Calculated properties

Crystal & Symmetry & Case & observed & Theory & Remark & Result \\
\hline
Ge12Pb3Si & R3m, rhombohedral & - & - & vdW-DF2 & - & density of states within about 0.4 eV of the Fermi energy 0.121 states/eV per atom \\
AlMg & C2/m, monoclinic & - & - & r2SCAN & - & V/N 18.9 Å3/atom \\
L10 CoPt & P4/mmm, tetragonal & - & volume = 13.34 Å³/atom (diffraction) & LDA & - & V/N 12.6 Å3/atom \\
KScTe2 & R-3m, rhombohedral & - & - & HSE12 & - & theoretical E_g (direct) 2.563 eV; directional harmonic mean hole mass ⟨1/m_h*⟩⁻¹ 0.305 mₑ \\
alpha′-Ga2S3 & Cc, monoclinic & - & band gap = 3.05 eV (monoclinic, single crystal, 300 K, thermoreflectance) & r2SCAN0 & - & theoretical energy gap 3.96 eV \\
CoNi2Zn & P4mm, tetragonal & - & - & MACE-MPA-0 (machine-learned potential) & - & formation energy per atom -0.04 eV per atom \\
ordered Hg0.6Mg0.4Te & R-3m, rhombohedral & - & - & PET-OMAD-S (machine-learned potential) & without LO-TO splitting & highest optical phonon frequency at Γ 191 cm^-1 \\
C20H28Se4 & P-1 & - & - & r2SCAN+D3(BJ) & - & V/N 9.8 Å3/atom \\
Ba3N3Si & R-3, rhombohedral & - & - & MACE-MPA-0+D3(BJ) (machine-learned potential) & - & Hill-averaged shear modulus G_H 24.89 GPa; E_Hill 64.59 GPa; single-crystal elastic constant C11 94.40 GPa; single-crystal elastic constant C12 44.78 GPa; single-crystal elastic constant C13 29.65 GPa; single-crystal elastic constant C33 84.89 GPa \\
Al2NP & Amm2, orthorhombic & - & - & LDA & doubtful: it relaxed to a cell whose proportions differ from the given one's by over 8%; without LO-TO splitting & highest optical phonon frequency at Γ 691 cm^-1 \\
AlNbRu2 & Fm-3m, cubic & - & - & LDA & - & density of states within about 0.2 eV of the Fermi energy 0.083 states/eV per atom \\
C3N2Ti6 & C2/m, monoclinic & -2% biaxial strain in the (010) plane & - & HSE06 & - & density of states within about 0.4 eV of the Fermi energy 0.265 states/eV per atom \\
Al2Ga2S5Se & C2, monoclinic & +0.75% biaxial strain in the (001) plane & - & HSE06 & - & theoretical energy gap 2.10 eV \\
AgCuIn2Ni2 & P-6m2, hexagonal & - & - & HSE06 & - & density of states within about 0.2 eV of the Fermi energy 0.361 states/eV per atom \\
AsBe2P3Sn2 & C2, monoclinic & - & - & r2SCAN & - & speed of sound (shear waves, polycrystal) 3.508 km/s; elastic Debye temperature θ_D 422.5 K \\
rock-salt RbF & Fm-3m & - & band gap = 10.3 eV (NaCl structure) & GW (G₀W₀@PBE) & - & theoretical energy gap 9.08 eV \\
BeHg2Te4Zn & P-4m2, tetragonal & - & - & PET-MAD-S 1.6+D3(BJ) (machine-learned potential) & - & V/N 29.6 Å3/atom \\
LaZrAgN & Cmcm & -1% biaxial strain in the (100) plane & - & PET-MAD-S 1.6 (machine-learned potential) & - & V/N 19.6 Å3/atom \\
Ru2Se6Sr & P-31m, trigonal & - & - & vdW-DF-cx & - & density of states within about 0.2 eV of the Fermi energy 0.396 states/eV per atom \\
Hf3Mo2Se9Te & P3m1, trigonal & at 0.5 GPa & - & rVV10 & - & theoretical energy gap 0.00 eV \\
BrFeKO6 & P312, trigonal & at 5 GPa & - & SCAN+rVV10 & - & V/N 12.5 Å3/atom \\
AlCdInS2Te2 & C2, monoclinic & - & - & PBEsol+D3(BJ) & - & formation energy per atom -0.57 eV per atom \\
AlCdMg6 & P4/mmm, tetragonal & on the lattice of Mg6InAl & - & mBEEF & - & density of states within about 0.2 eV of the Fermi energy 0.384 states/eV per atom \\
C14H24N2NiO15P4 & C2/c & at 0.5 GPa & - & rVV10 & - & magnetization M 0.03 μB/atom \\